Simulation summary

formula & space group & case & functional & remark & result & observed \\
\hline
In$_{5}$N$_{3}$P$_{2}$ (11-20) surface & R3m & thickness t = 7.5 Å & optPBE-vdW & doubtful: it includes the strain energy of another functional's geometry & E$_{surf}$ 0.69 J m⁻² & - \\
Au$_{2}$Sn$_{3}$ & R-3c & substitutional Pt impurity at the Au site (Pt$_\text{Au}$), 1 out of 12 & HSEsol & - & mean density of states in a window of roughly ±0.4 eV centred on E$_{F}$ 0.354 states/eV per atom & - \\
Mn$_{2}$IrRhCo$_{2}$Al$_{2}$ & P-4m2 & - & r2SCAN & - & lattice parameter along the a axis 4.152 angstrom; lattice constant c 5.866 angstrom & - \\
Pt$_{2}$GeSi$_{2}$ (010) surface & P2$_{1}$/m & thickness t = 3.6 Å & PBEsol & - & vacuum work function 4.78 eV & - \\
In$_{3}$NSb$_{2}$ (100) surface & I-4m2 & thickness t = 8.4 Å & r2SCAN & - & E$_{surf}$ 0.29 J m⁻² & - \\
Cs2PdSb2 & Cmcm & - & PBEsol & - & theoretical bandgap 0.80 eV & - \\
Ni$_{3}$CuAl$_{4}$ & Pmmm & substitutional Ga impurity at the Al site (Ga$_\text{Al}$) (next to 8 Ni), 1 out of 16 & HSE06 & - & substitution energy 0.54 eV & - \\
ScHf$_{3}$Pt$_{2}$ & - & slab model of the (110) surface, thickness t ≈ 8 Å (ordered-cell indices) & rev-vdW-DF2 & - & mean density of states in a window of roughly ±0.2 eV centred on E$_{F}$ 0.950 states/eV per atom & - \\
Ta7Mo & I4/mmm & (100) surface, 11.5 Å film & TM & doubtful: it includes the strain energy of another functional's geometry & E$_{surf}$ 2.90 J m⁻² & - \\
Sr$_{2}$Pd$_{3}$InSn$_{4}$ & P-4m2 & - & PBEsol & - & mean density of states in a window of roughly ±0.4 eV centred on E$_{F}$ 0.432 states/eV per atom & - \\
Li$_{2}$CaI$_{4}$ (110) surface & C2/m & thickness t = 13.0 Å & LDA & doubtful: it includes the strain energy of another functional's geometry & E$_{surf}$ 0.24 J m⁻² & - \\
SrScPt$_{2}$Zn (100) surface & I-4m2 & thickness t = 10.4 Å & r2SCAN+SOC & doubtful: it includes the strain energy of another functional's geometry & E$_{surf}$ 1.14 J m⁻² & - \\
TiIrCuAl (110) surface & F-43m & thickness t = 4.3 Å & vdW-DF-cx & doubtful: it includes the strain energy of another functional's geometry & E$_{surf}$ 2.35 J m⁻² & - \\
Sr$_{2}$CoO$_{2}$Cl$_{2}$ & I4/mmm & substitutional Al impurity at the Co site (Al$_\text{Co}$), 1 out of 5 & BEEF-vdW & - & mean density of states in a window of roughly ±0.4 eV centred on E$_{F}$ 0.243 states/eV per atom; spin polarisation near the Fermi level -70.56 %; net magnetic moment of the simulation cell (spin only) 9.211 Bohr magnetons; maximum local spin moment 2.085 Bohr magnetons & - \\
chalcopyrite magnesium silicon arsenide & I-42d & substitutional Cl impurity at the As site (Cl$_\text{As}$), doped with 5% chlorine & r2SCAN & - & theoretical maximum bandgap in the neighbourhood of the Fermi energy 1.216 eV; theoretical HOMO-LUMO gap 1.216 eV & undoped MgSiAs2 (I-42d): optical gap 1.83 eV (at an unstated temperature) \\
Ti$_{2}$Ru$_{3}$RhAl$_{2}$ & Pmm2 & neutral Rh vacancy defect (Vac$_\text{Rh}$), supercell of 32 atoms & PBEsol & - & mean density of states in a window of roughly ±0.4 eV centred on E$_{F}$ 0.378 states/eV per atom & - \\
ordered LaSi$_{0.5}$Ge$_{0.5}$ & P2$_{1}$/m & - & v2-sregTM & - & mean density of states in a window of roughly ±0.4 eV centred on E$_{F}$ 0.783 states/eV per atom & - \\
sodium bismuthide & P-3c1 & - & PBEsol & - & theoretical HOMO-LUMO gap 0.000 eV & - \\
La$_{2}$Cu$_{2}$O$_{5}$ & C2/m & - & r2SCAN & - & lattice parameter along the a axis 13.10 angstrom; cell parameter along the b axis 4.038 angstrom; lattice constant c 5.089 angstrom; theoretical density 6.377 g/cm3; average nearest-neighbour interatomic distance 2.023 angstrom; β angle of the conventional unit cell 110.3 ° & - \\
CaCuSi2 & Cmcm & - & PBEsol & - & volume per atom 17.9 Å³/atom & - \\
La2Ag4ZnGa3 & P-4m2 & neutral Ga-on-Ag antisite (site 1 of 3), 30-atom cell, from the pure elements & PBEsol & - & E$_{f}$ -0.63 eV & - \\
LaZnAsN (11-20) surface & R3m & thickness t = 7.9 Å & r2SCAN & - & average nearest-neighbour interatomic distance 2.109 angstrom; z$_{max}$ − z$_{min}$ of the slab's atomic positions 6.107 angstrom; shortest interatomic distance 1.859 angstrom & - \\
LaPd$_{5}$Al$_{2}$ & I4/mmm & - & r2SCAN & - & lattice parameter along the a axis 4.188 angstrom; lattice constant c 15.07 angstrom & - \\
Ag$_{2}$V$_{3}$S$_{6}$Se (10-10) surface & P-62m & thickness t = 14.1 Å & LDA & doubtful: it includes the strain energy of another functional's geometry & E$_{surf}$ 1.23 J m⁻² & - \\
Hf$_{5}$Ge$_{3}$ & P6$_{3}$/mcm & - & HSE06 & - & mean density of states in a window of roughly ±0.4 eV centred on E$_{F}$ 0.366 states/eV per atom & - \\
Ag$_{2}$GaGeTe$_{4}$ & I-4 & substitutional Zn impurity at the Ga site (Zn$_\text{Ga}$), 1 out of 4 & r2SCAN & - & lattice parameter along the a axis 6.391 angstrom; lattice constant c 12.34 angstrom; average of the 4 shortest interatomic distances from the doping site 2.645 angstrom; ΔV/V (per-atom volumes) -1.107 % & - \\
Sr$_{2}$CuAu$_{3}$Sn$_{4}$ & P1 & - & PBEsol & - & mean density of states in a window of roughly ±0.4 eV centred on E$_{F}$ 0.380 states/eV per atom; mixing energy relative to SrCu$_{2}$Sn$_{2}$ and SrAu$_{2}$Sn$_{2}$ in the C2/m structure 0.407 meV/atom & - \\
Sc$_{6}$AgTe$_{2}$ & P-62m & - & r2SCAN & - & E$_{form}$ -0.69 eV atom⁻¹ & - \\
SrAl$_{2}$As$_{2}$ & P6$_{3}$/mmc & - & vdW-DF2 & - & average electron effective mass 0.33 mₑ & - \\
alpha-titanium trichloride & R-3 & ultrathin sheet, layer count 1 & r2SCAN+rVV10 & - & maximum local spin moment 0.905 Bohr magnetons & - \\
Y$_{3}$RhPd$_{2}$In$_{2}$Sn (010) surface & Amm2 & thickness t = 6.6 Å & HSE12s & - & mean density of states in a window of roughly ±0.2 eV centred on E$_{F}$ 0.530 states/eV per atom & - \\
DyAgPb & P6$_{3}$mc & - & HSE12s & - & theoretical bandgap 0.00 eV & - \\